KMgBO3 (No. 15) / mTASK / calculated E_g (direct) 8.276 eV
ScBiSb2Te6 (No. 160) / N12-SX / calculated E_g (direct) 0.838 eV
Na7SbO6 (No. 146) / DD-RSH-CAM / calculated E_g (direct) 5.907 eV
BaMgBiF (barium magnesium bismuth fluoride) (No. 129), ε_biax = +1% in the (001) plane / HSE06 / calculated E_g (direct) 1.522 eV; vs experiment: unstrained BaMgBiF (LaOAgS-type (1111) tetragonal, P4/nmm): band gap 0.9 eV (powder, diffuse reflectance)
GaAl4As2Sb3 (No. 119) / HSE06 / calculated E_g (direct) 1.619 eV
CdMgS2 (cadmium magnesium sulfide) (No. 31) / HSE06 / calculated E_g (direct) 3.031 eV
cobalt sulfarsenide (CoAsS) (No. 198) / HSE06 / calculated E_g (direct) 2.063 eV
AuCuBr6 (gold copper bromide) (No. 148) / HSE06 / calculated E_g (direct) 0.648 eV / m_h* (harmonic average over directions) 0.688 m_e
InGaP2 (indium gallium phosphide) (No. 156), -2.25% [1-100] uniaxial strain / r2SCAN / calculated E_g (direct) 0.986 eV; vs experiment: unstrained Ga0.5In0.5P (alloy, F-43m): band gap 1.9 eV (298 K, direct, random alloy (disordered Ga/In))
c-boron arsenide, shear strain of +3.38% between the [110] and [001] directions / r2SCAN0 / calculated E_g (direct) 4.372 eV; vs experiment: unstrained BAs (F-43m): smallest direct gap 4.12 eV (298 K, ellipsometry)
lithium antimonide (Li3Sb) (No. 225) / HSE06 / calculated E_g (direct) 3.096 eV; vs experiment: Li3Sb (Fm-3m): smallest direct gap 3.1 eV (film, optical)
NaTlS2 (sodium thallium sulfide) (No. 160) / HSE06 / calculated E_g (direct) 1.537 eV
CsLi2TeBr (No. 107) / r2SCAN0 / calculated E_g (direct) 4.559 eV
hexagonal GST-147 (No. 164) / LDA / calculated E_g (direct) 0.220 eV
Cd3BeS2Se2 (R3m) / HSE06 / calculated E_g (direct) 1.930 eV
CuGaC4N4 (No. 215), -0.75% [111] uniaxial strain / DD-RSH-CAM (remark: doubtful: differences from other cells or methods may come from unequal k-meshes, smearings or other settings) / calculated E_g (direct) 7.457 eV
BaCu2GeS4 (No. 152), at a pressure of 1 GPa / HSE06 / calculated E_g (direct) 2.515 eV; vs experiment: BaCu2GeS4 (P3121) at ambient pressure: band gap 2.47 eV (powder)
GaBr2I (No. 2), at a pressure of 2 GPa / DD-r2SCANH / calculated E_g (direct) 4.755 eV
LiSnN (lithium tin nitride) (No. 186) / LDA / calculated E_g (direct) 1.842 eV
wurtzite zinc sulfide (No. 186) / DD-r2SCANH / calculated E_g (direct) 3.909 eV; vs experiment: band gap 3.91 eV (2H, 2 K, gap at Gamma)
BaCa3Se4 (barium calcium selenide) (No. 123), at a pressure of 6 GPa / LDA / calculated E_g (direct) 1.268 eV
2H-molybdenum ditelluride, -1.5% strain along [0001], no Poisson relaxation / HSE06 / calculated E_g (direct) 1.399 eV; vs experiment: unstrained MoTe2 (P63/mmc): smallest direct gap 1.06 eV (spectroscopic ellipsometry)
cesium tellurate (Cs2TeO4) (No. 139), lattice fixed to that of Rb2TeO4 / HSE06 / calculated E_g (direct) 3.773 eV
Sr4BiTe2Br (No. 139) / HSEsol / calculated E_g (direct) 1.501 eV / m_h* (harmonic average over directions) 0.402 m_e